First-principles data

When Cd$_{3}$Hg$_{3}$S$_{5}$Se (space group P3m1) is calculated with MACE-MPA-0 (machine-learned potential), the E$_{f}$ is -0.40 eV/atom.

When FeNiS2 (space group Fd-3m) is calculated with PET-OMat-S (machine-learned potential), the E$_{f}$ is -0.16 eV/atom.

When copper monoselenide (space group Fm-3m) is calculated with TPSS (remark: doubtful: it includes the strain energy of another functional's geometry), the E$_{f}$ is -0.03 eV/atom. In experiments on CuSe (P63/mmc), the formation enthalpy is -39.6 kJ/mol (at 298 K, by calorimetry).

We ran MACE-MPA-0 (machine-learned potential) on Ca$_{4}$SbBiO (space group I4mm) and found that its E$_{f}$ is -1.61 eV/atom.

We ran r2SCAN on caesium niobate (space group Amm2) and found that its E$_{f}$ is -2.65 eV/atom.

When AuAlSSe (space group Cc) is calculated with PBEsol, the E$_{f}$ is -0.57 eV/atom.

When ZrTiTe4 (space group P-3m1) is calculated with PBE (remark: doubtful: it includes the strain energy of another functional's geometry), the E$_{f}$ is -0.76 eV/atom.

When TiTaN2 (space group P-6m2) is calculated with LDA, the E$_{f}$ is -1.82 eV/atom.